Computed values

| Formula | Space group | System | Method | V/N [Å³/atom] | lab value |
|---|---|---|---|---|---|
| AuIn2 | Fm-3m | +1.6% uniaxial strain along [111] | AM05 | 23.8 | unstrained AuIn2 (Fm-3m): volume 22.91 Å³/atom (diffraction) |